Simulation summary

crystal  symmetry  system  expt.  theory  remark  result
ordered In₀.₆Ga₀.₄P₀.₈Sb₀.₂  Cm, #8  strained +0.75% in shear between [100] and [010]  -  MS-B86bl  -  theoretical minimum direct band gap 0.668 eV
BeMn₂O₃ (beryllium manganese oxide)  Imm2, #44  -  -  GGA-PBEsol  not the ground state  cell volume per atom 10.7 A^3/atom
ordered BaCaSi₀.₅Ge₀.₅O₄  Pm, #6  -  -  r²SCAN+rVV10  doubtful: it includes the strain energy of another functional's geometry  ΔEf -3.05 eV/atom
CdLa2SiO6  R-3  -  -  GGA-PBEsol  -  compression modulus 160 GPa
ordered Mg₀.₅Cd₀.₅F₂  I4₁md, #109  -  -  HSE06  -  theoretical band gap 6.24 eV
SbTaO₄  I4₁/a, #88  -  SbTaO4 (Pnna): volume 13.37 Å³/atom (diffraction)  MACE-MPA-0+D3(BJ) (machine-learned potential)  -  cell volume per atom 12.7 A^3/atom
Fe₂Pd₃Cu intermetallic  P4/mmm, #123  with the lattice vectors of Fe₂Pd₃Au  -  SevenNet-l3i5 (machine-learned potential)  -  frequency of the lowest Γ-point optical mode (negative values denote imaginary frequencies) 15.77 cm^-1
CSi3  P-3m1  -  -  r²SCAN  without LO-TO splitting  top zone-centre optical mode 737 cm^-1
stannite-type Cu₂ZnSnS₄  -  -  Cu2ZnSnS4 (ordered kesterite, I-4): bulk modulus 74 GPa (300 K, high-pressure powder XRD)  GGA-PBEsol  -  compression modulus 79 GPa
LaWN₃ (lanthanum tungsten nitride)  P2₁/m, #11  -  -  r²SCAN  -  frequency of the lowest Γ-point optical mode (negative values denote imaginary frequencies) 52.07 cm^-1
B2NSb  R3m  -  -  r²SCAN  -  ρ 5.363 g cm⁻³; average nearest-neighbor distance 1.788 Å; lattice parameter a 3.282 Å; c-axis lattice parameter 31.35 Å; average N-site bond length (4 nearest neighbors) 1.844 Å
Ba2ErBiO6  Fm-3m  on the lattice of Ba2ErSbO6  -  r²SCAN  -  net magnetic moment μ 0.30 μ_B/atom